With r²SCAN, we obtain for Pt$_{2}$RhAl (P4/mmm) a formation energy of -0.66 eV per atom. Calculations on SrAg (Pm$\bar{3}$m) (on the lattice of SrMg) with HSE yield a calculated band gap E$_{g}$ of 0.00 eV. With DFT-LDA, we obtain for Cu3Au-type Pd$_{3}$Sn (-1.5% biaxial strain in the (111) plane) an average volume per atom of 15.0 Å^3/atom. In the lab, unstrained Pd3Sn (Pm-3m) shows a volume of 15.61 Å³/atom (diffraction). Calculations on WRu$_{2}$Li (Fm$\bar{3}$m) with r2SCAN-L yield a formation energy of -0.06 eV per atom. With SevenNet-l3i5 (machine-learned potential), we obtain for Na$_{2}$PbCdCl$_{6}$ (R3) a frequency of the lowest Γ-point optical mode (negative values denote imaginary frequencies) of 55.24 cm^-1. Calculations on ordered Sn$_{0.0625}$Ge$_{0.75}$Si$_{0.1875}$ (P3m1) (+3% biaxial strain in the (0001) plane) with PET-MAD-S 1.6 (machine-learned potential) (remark: without LO-TO splitting) yield a highest Γ-point phonon frequency of 389 cm^-1. Calculations on MnPtCu$_{2}$ (I4/mmm) with HSE yield a polycrystalline shear wave velocity of 2.223 km s⁻¹ and a θ$_{D}$ from the mean sound velocity of 309.6 K. With HSE, we obtain for ordered CdS$_{0.25}$Se$_{0.75}$ (Pm) (+1.6% biaxial strain in the (001) plane, other dimensions held) (remark: without LO-TO splitting) a highest Γ-point phonon frequency of 247 cm^-1. Calculations on Sn2Te3 (R-3m) with optB88-vdW yield a formation energy of -0.22 eV per atom. With r2SCAN+rVV10, we obtain for PtCu$_{2}$Al (Pmm2) a formation energy of -0.45 eV per atom. With r²SCAN, we obtain for CaZn$_{3}$S$_{4}$ (Amm2) an average volume per atom of 22.2 Å^3/atom. With PET-OMat-S (machine-learned potential), we obtain for WRuCo2 (I-4m2) an elastic stiffness constant C$_{44}$ of 163.9 GPa, a VRH Poisson's ratio of 0.279, a longitudinal wave velocity of the polycrystalline aggregate of 5.608 km s⁻¹, a polycrystalline shear wave velocity of 3.105 km s⁻¹ and a θ$_{D}$ from the mean sound velocity of 440.9 K. Calculations on La$_{2}$ScSnN (P4/mmm) (on the lattice of La2YSnN) with GGA-PBEsol yield a c-axis resistivity scaling figure of merit (ρ$_{0λ}$) of 13.47 10⁻¹⁶ Ω m². Calculations on Zr3NiAgCuAl3 (P-6) with r²SCAN yield a density of electronic states g(E) within roughly 0.2 eV on either side of the Fermi level of 0.467 states/eV per atom. With GGA-PBEsol, we obtain for YRu$_{2}$GeP (I4mm) a calculated band gap E$_{g}$ of 0.00 eV. Calculations on MoGe$_{2}$ (P6$_{2}$22) with r2SCAN+SOC yield an average volume per atom of 15.0 Å^3/atom. In the lab, MoGe2 (Pnma) shows a volume of 15.65 Å³/atom (diffraction). Calculations on RbSrCaO$_{6}$I (R3) (at 5 GPa) with PET-OMat-S (machine-learned potential) yield an average volume per atom of 15.6 Å^3/atom. Calculations on Sb$_{2}$Se$_{2}$Te (R3m) with rVV10 yield an average volume per atom of 30.1 Å^3/atom. In the lab, it shows a volume of 28.79 Å³/atom (diffraction). Calculations on VTe$_{4}$ (C2/c) with TM yield a net magnetization of 0.20 Bohr magnetons per atom. With r²SCAN, we obtain for Ti$_{4}$AuAsC$_{2}$ (P$\bar{6}$m2) a formation energy of -0.90 eV per atom. With PET-OMAD-S+D3(BJ) (machine-learned potential), we obtain for Al$_{2}$B$_{3}$N$_{5}$ (Imm2) an average volume per atom of 7.5 Å^3/atom. With PET-OMAD-S (machine-learned potential), we obtain for HfGe (Cmcm) a formation energy of -0.72 eV per atom. Calculations on Hg$_{6}$SeTe$_{5}$ (P3m1) (on the lattice of Cd6SeTe5) with GGA-PBEsol yield a calculated band gap E$_{g}$ of 0.00 eV. Calculations on Fr5CuO2Te (P4/mmm) (-3% biaxial strain in the (110) plane, other dimensions held) with HSE yield a calculated band gap E$_{g}$ of 1.56 eV. Calculations on HgTlAlSeTe$_{3}$ (P1) with mBEEF yield an average volume per atom of 33.7 Å^3/atom. Calculations on CaCo$_{2}$Si$_{2}$ (I4/mmm) (+2.4% biaxial strain in the (001) plane) with GGA-PBEsol (remark: without LO-TO splitting) yield a highest Γ-point phonon frequency of 380 cm^-1. With r²SCAN, we obtain for WO3 (Pm-3m) (+4.5% shear strain between [001] and [110]) a frequency of the lowest Γ-point optical mode (negative values denote imaginary frequencies) of -315.1 cm^-1. Calculations on M'-type GdTaO$_{4}$ (+3% shear strain between [010] and [100]) with OFR2 yield a net magnetization of 1.17 Bohr magnetons per atom. In the lab, unstrained GdTaO4 (C2/c) shows a saturation moment per atom of 1.147 μB (powder, saturating magnetisation at 2 K and 9 T). With GGA-PBEsol, we obtain for ordered Sr$_{0.5}$Ca$_{0.5}$Rh$_{2}$Sn$_{2}$ (Cmmm) a frequency of the lowest Γ-point optical mode (negative values denote imaginary frequencies) of 49.47 cm^-1. Calculations on RbAgZnSe2 (Cmme) with DFT-LDA yield an average volume per atom of 25.7 Å^3/atom. Calculations on Ba$_{2}$RuN$_{2}$ (I4/mmm) with SCAN+rVV10 (remark: doubtful: the gap is so narrow that the bands may be crossed or inverted) yield a calculated band gap E$_{g}$ of 0.08 eV. With r²SCAN, we obtain for alpha-GeTe (at 2 GPa) (remark: without LO-TO splitting) a highest Γ-point phonon frequency of 147 cm^-1. Experiment gives GeTe (rhombohedral, R3m) at ambient pressure a highest zone-centre phonon of 122 cm⁻¹ (A1 mode, Raman).